DFT results

We ran r2SCAN+D3(BJ) on the (110) NaCl-type BaO surface (thickness t = 11.7 Å) and found that its ionization energy is 2.7 eV. Measurements on BaO (Fm-3m) find an ionisation energy of 5 eV (photoemission threshold).
When the (11-20) surface of In2CO (P-6m2) (3.9 Å film) is calculated with LDA, the ionization energy is 5.1 eV.
We ran HSE06@PBE on the (110) zinc-blende GaP surface (thickness t = 11.7 Å) and found that its ionization energy is 5.8 eV. In experiments on it, the ionisation energy is 6.01 eV ((110) face).
When the (010) monoclinic CdO6V2 surface (C2/m, no. 12) (thickness t = 7.2 Å) is calculated with r2SCAN, the ionization energy is 7.8 eV.
When the (11-20) surface of SiGe3 (R3m) (6.0 Å film, hydrogen-capped) is calculated with HSE06@PBE, the ionization energy is 5.1 eV.
We ran PBEsol on the (010) monoclinic ClKO3 surface (thickness t = 8.4 Å) and found that its ionization energy is 6.6 eV.
We ran LDA on the (100) monoclinic AuNaO2 surface (C2/m, no. 12) (thickness t = 8.9 Å) and found that its ionization energy is 5.8 eV.
When the (110) chalcopyrite CuGaSe2 surface (I-42d, no. 122) (thickness t = 7.9 Å) is calculated with LDA, the ionization energy is 5.4 eV.
We ran HSE06@PBE on the (0001) hexagonal Na3P surface (thickness t = 8.8 Å) (remark: doubtful: the k-mesh, or the interpolation on it, may be too coarse) and found that its ionization energy is 3.1 eV.
We ran rVV10 on a two-dimensional (2D) nanosheet of beta-Cl2Mg (P-3m1, no. 164) (3 monolayers) and found that its ionization energy is 8.1 eV.
We ran HSE06@PBE on the (100) monoclinic MgO3Si surface (C2/m, no. 12) (thickness t = 18.5 Å) and found that its ionization energy is 9.1 eV.
When the (0001) β-N4Si3 surface (thickness t = 7.3 Å) is calculated with PBEsol+D3, the ionization energy is 5.7 eV.